DFT results

ScSb3Te6 (Cm); HSEsol; calculated largest eigenvalue gap in the neighborhood of the Fermi level 0.578 eV; calculated energy separation between the highest filled and lowest empty states 0.578 eV
GeHf5N8 (Pm); AM05; calculated largest eigenvalue gap in the neighborhood of the Fermi level 1.318 eV; calculated energy separation between the highest filled and lowest empty states 1.318 eV
ordered Ta1.5Nb0.5O5 (Pm); PBE; calculated largest eigenvalue gap in the neighborhood of the Fermi level 1.919 eV; calculated energy separation between the highest filled and lowest empty states 1.919 eV
ordered In0.5Ga0.5Se0.5Te0.5 (R3m), substitutional Sb impurity at the Se site (SbSe), at a (0001) biaxial strain of -2.4% (ordered structure's axes), site fraction 1/7; LDA; calculated largest eigenvalue gap in the neighborhood of the Fermi level 0.292 eV; calculated energy separation between the highest filled and lowest empty states 0.000 eV
Zn2SSe (P3m1); PBE0; calculated largest eigenvalue gap in the neighborhood of the Fermi level 3.386 eV; calculated energy separation between the highest filled and lowest empty states 3.386 eV
SiO2 (P6322), neutral O vacancy (site 1 of 2), 36-atom cell; HSE06; calculated largest eigenvalue gap in the neighborhood of the Fermi level 6.699 eV; calculated energy separation between the highest filled and lowest empty states 6.699 eV [measured: undoped SiO2 (amorphous, fused silica): band gap = 9.0 eV (298 K)]
ordered MoS1.5Se0.5 (P3m1); HSE06@PBE; calculated largest eigenvalue gap in the neighborhood of the Fermi level 1.220 eV; calculated energy separation between the highest filled and lowest empty states 1.220 eV [measured: MoS1.5Se0.5 (alloy, P63/mmc): optical gap = 1.79 eV (1 layer, photoluminescence)]
ordered Li0.5Na0.5Cl0.5Br0.5 (R3m), substitutional S impurity at the Br site (SBr), -1.5% biaxial strain in the (0001) plane, 1/7 doping; HSE06; calculated largest eigenvalue gap in the neighborhood of the Fermi level 4.532 eV; calculated energy separation between the highest filled and lowest empty states 0.000 eV; total spin moment m_s of the cell 1 μ_B; highest spin magnetic moment among all atomic sites 0.567 μ_B
wurtzite MgTe (P63mc), As substituting for Te, 1 in 18; WC; calculated largest eigenvalue gap in the neighborhood of the Fermi level 2.471 eV; calculated energy separation between the highest filled and lowest empty states 0.000 eV [measured: undoped MgTe (β, wurtzite, P63mc): band gap = 3.49 eV (direct)]
AlGaO3 (R3c), substitutional Ge impurity at the Ga site (GeGa), 1 of 8 replaced; PW91; calculated largest eigenvalue gap in the neighborhood of the Fermi level 2.832 eV; calculated energy separation between the highest filled and lowest empty states 0.000 eV [measured: AlGaO3 (alloy, R-3c): band gap = 6.45 eV (film, XPS energy-loss onset)]
Al3YO6 (R3); optB86b-vdW; calculated largest eigenvalue gap in the neighborhood of the Fermi level 5.131 eV; calculated energy separation between the highest filled and lowest empty states 5.131 eV
ZnMg2O3 (P-6m2), substitutional Cu impurity at the Mg site (CuMg) (site 2 of 3), with 25% copper; PBE+U (remark: doubtful); calculated largest eigenvalue gap in the neighborhood of the Fermi level 0.925 eV
MoW2S4Se2 (P3m1), neutral Se vacancy defect (VSe) (site 1 of 2), 36-atom supercell; HSE06; calculated largest eigenvalue gap in the neighborhood of the Fermi level 0.759 eV; calculated energy separation between the highest filled and lowest empty states 0.759 eV
SrHBr (P4/nmm), neutral Br vacancy, 24-atom cell; HSE06@PBE; calculated largest eigenvalue gap in the neighborhood of the Fermi level 3.133 eV; calculated energy separation between the highest filled and lowest empty states 0.744 eV; total spin moment m_s of the cell 1 μ_B; highest spin magnetic moment among all atomic sites 0.021 μ_B
Si2CSn (R3m); HSE06; calculated largest eigenvalue gap in the neighborhood of the Fermi level 0.302 eV; calculated energy separation between the highest filled and lowest empty states 0.302 eV
xenotime-type LuPO4, neutral Lu vacancy defect (VLu), 36-atom supercell; PBEsol; calculated largest eigenvalue gap in the neighborhood of the Fermi level 5.813 eV; calculated energy separation between the highest filled and lowest empty states 0.000 eV [measured: undoped LuPO4 (I41/amd): optical gap = 8.6 eV (host exciton creation energy)]
ordered AlP0.75As0.25 (Amm2), substitutional Sn impurity at the Al site (SnAl) (next to 1 As and 3 P), 1 of 16 replaced; LDA; calculated largest eigenvalue gap in the neighborhood of the Fermi level 1.194 eV; calculated energy separation between the highest filled and lowest empty states 0.000 eV
ordered Sn0.25Ge0.75Se2 (P-4), substitutional Si impurity at the Ge site (SiGe) (site 1 of 2), 1 of 6 replaced; HSEsol; calculated largest eigenvalue gap in the neighborhood of the Fermi level 2.227 eV; calculated energy separation between the highest filled and lowest empty states 2.227 eV
orthorhombic SiSe2 (Ibam), biaxially strained by +1% in the (100) plane; HSE06; calculated largest eigenvalue gap in the neighborhood of the Fermi level 2.464 eV; calculated energy separation between the highest filled and lowest empty states 2.464 eV [measured: unstrained SiSe2 (phase not stated): band gap = 2.4 eV]
ordered In0.5Ga0.5AlO3 (R3); LDA; calculated largest eigenvalue gap in the neighborhood of the Fermi level 3.142 eV; calculated energy separation between the highest filled and lowest empty states 3.142 eV
GeSi2 (P-3m1), substitutional C impurity at the Ge site (CGe), 1 of 8 replaced; PBE; calculated largest eigenvalue gap in the neighborhood of the Fermi level 0.217 eV; calculated energy separation between the highest filled and lowest empty states 0.217 eV
InGa3Se3S (P3m1), under +2% of biaxial strain in the (0001) plane (on the ordered crystal's own axes); HSE06@PBE; calculated largest eigenvalue gap in the neighborhood of the Fermi level 0.915 eV; calculated energy separation between the highest filled and lowest empty states 0.915 eV
YScInN3 (I4mm), O substituting for N (next to 4 In, 1 Sc and 1 Y), 16.7% O; PBE; calculated largest eigenvalue gap in the neighborhood of the Fermi level 0.477 eV; calculated energy separation between the highest filled and lowest empty states 0.000 eV
ordered W0.5Mo0.5S2 (P-6m2), substitutional Cl impurity at the S site (ClS) (next to 3 Mo), with 25% chlorine; rev-vdW-DF2; calculated largest eigenvalue gap in the neighborhood of the Fermi level 0.204 eV; calculated energy separation between the highest filled and lowest empty states 0.000 eV [measured: undoped W0.5Mo0.5S2 (alloy, P63/mmc): band gap = 1.4 eV (photoluminescence at ambient conditions)]
TiPbBa2O6 (Cm); RPBE; calculated largest eigenvalue gap in the neighborhood of the Fermi level 0.799 eV; calculated energy separation between the highest filled and lowest empty states 0.799 eV
Ga3PAs2 (P3m1), substitutional Zn impurity at the Ga site (ZnGa) (next to 3 As and 1 P), 1 of 12 replaced; PBE; calculated largest eigenvalue gap in the neighborhood of the Fermi level 0.454 eV; calculated energy separation between the highest filled and lowest empty states 0.000 eV
calcite-type GaBO3; HSE06@PBE; calculated largest eigenvalue gap in the neighborhood of the Fermi level 5.579 eV; calculated energy separation between the highest filled and lowest empty states 5.579 eV
CuAu-I ordered In0.5Ga0.5As, neutral As vacancy defect (VAs), biaxially strained by +1.5% in the (001) plane, cell of 32 atoms; PBE; calculated largest eigenvalue gap in the neighborhood of the Fermi level 0.422 eV; calculated energy separation between the highest filled and lowest empty states 0.000 eV [measured: In0.5Ga0.5As (alloy): band gap = 0.8 eV (polycrystal, 100 K, direct, n = 5e16 to 2.5e18 cm-3, photoconductivity)]
Mo4SeTe7 (P3m1), I substituting for Te (site 3 of 7), 1 in 21; r²SCAN (remark: doubtful: the moment doesn't fit the electron count, so bands are partly filled on this k-mesh); calculated largest eigenvalue gap in the neighborhood of the Fermi level 0.307 eV; calculated energy separation between the highest filled and lowest empty states 0.000 eV
proustite Ag3AsS3; HSE06@PBE; calculated largest eigenvalue gap in the neighborhood of the Fermi level 1.877 eV; calculated energy separation between the highest filled and lowest empty states 1.877 eV [measured: optical gap = 2.01 eV (with the transitions taken as indirect, at an unstated temperature, from a Tauc plot)]
ordered In0.75Ga0.25Te0.25Se0.75 (P3m1); HSEsol; calculated largest eigenvalue gap in the neighborhood of the Fermi level 0.559 eV; calculated energy separation between the highest filled and lowest empty states 0.559 eV
Zn2MgO3 (P3m1); HSE06@PBE; calculated largest eigenvalue gap in the neighborhood of the Fermi level 2.981 eV; calculated energy separation between the highest filled and lowest empty states 2.981 eV [measured: Zn2MgO3 (alloy, P63mc): band gap = 3.99 eV (film, optical transmission)]